With PBE0, we obtain for orthorhombic ordered Hf$_{0.5}$Zr$_{0.5}$GeO$_{4}$ [Cmm2] a calculated E$_{gap}$ of 4.75 eV.
Calculations on tetragonal ordered Mg$_{0.5}$Zn$_{0.5}$O [P$\bar{4}$m2] (strained +3% in shear between [100] and [001]) with HSE06@PBE yield a calculated E$_{gap}$ of 3.56 eV. When Mg0.5Zn0.5O (alloy) is measured, the band gap is 4.5 eV (film).
Calculations on orthorhombic ordered Sc$_{0.75}$Ga$_{0.25}$N [Pmmm] with r2SCAN0 yield a calculated E$_{gap}$ of 2.58 eV.
With HSE06@PBE, we obtain for orthorhombic HfO$_{2}$ [Pca2$_{1}$] (+1% [100] uniaxial strain, lateral dimensions fixed) a calculated E$_{gap}$ of 6.24 eV. When unstrained HfO2 (phase not stated) is measured, the band gap is 5.8 eV (approximate value).
With DFT (PBE), we obtain for CsCl-type RbI [Pm-3m] (-1% biaxial strain in the (001) plane) a calculated E$_{gap}$ of 3.38 eV. When unstrained RbI (rocksalt, Fm-3m) is measured, the band gap is 6.1 eV.
Calculations on ScGaN2 [R-3m] (on the lattice of ScInN2) with WC yield a calculated E$_{gap}$ of 1.42 eV.
With RPBE, we obtain for cubic Ni$_{2}$Zn$_{3}$Si [Fd$\bar{3}$m] (P = 9 GPa) a calculated E$_{gap}$ of 0.00 eV.
With PBE0@PBE, we obtain for InGaS2 [P-6m2] (+3% biaxial strain in the (0001) plane) a calculated E$_{gap}$ of 1.91 eV.
Calculations on orthorhombic AgCu$_{2}$Sn [Pmm2] (uniaxial strain ε = -2.25% along [001]) with DFT (LDA) yield a calculated E$_{gap}$ of 0.00 eV.
Calculations on rhombohedral ScCuO$_{2}$ (P = 6 GPa) with r2SCANh yield a calculated E$_{gap}$ of 3.28 eV. In experiments on ScCuO2 (3-layer polytype, R-3m) at ambient pressure, the optical gap is 3.88 eV (powder, UV-vis absorption spectra).
With DFT (PBEsol), we obtain for hexagonal PdNiSi [P6$_{3}$/mmc] a calculated E$_{gap}$ of 0.00 eV.
With DFT (r2SCAN), we obtain for hexagonal ordered Sn$_{0.5}$Si$_{0.5}$C [P6$_{3}$mc] (strained +3% in shear between [1$\bar{1}$00] and [0001]) a calculated E$_{gap}$ of 1.39 eV.
With DFT (PBE), we obtain for tetragonal Ta$_{2}$O$_{5}$ [I4/mmm] a calculated E$_{gap}$ of 1.58 eV. In the lab, Ta2O5 (Amm2) shows a band gap of 4.0 eV (powder, diffuse reflectance).
With LAK, we obtain for trigonal ordered In$_{0.5}$Al$_{0.5}$P$_{0.5}$As$_{0.5}$ [P3m1] a calculated E$_{gap}$ of 1.52 eV.
With optB88-vdW, we obtain for trigonal MoReS$_{2}$Te$_{2}$ [P3m1] (biaxial ε$_{∥}$ = -3%, (0001) plane) a calculated E$_{gap}$ of 0.00 eV.
Calculations on trigonal ordered MoS$_{0.25}$Se$_{1.75}$ [P3m1] (biaxial ε$_{∥}$ = -1%, (0001) plane) with PBE+D3(BJ) yield a calculated E$_{gap}$ of 0.61 eV.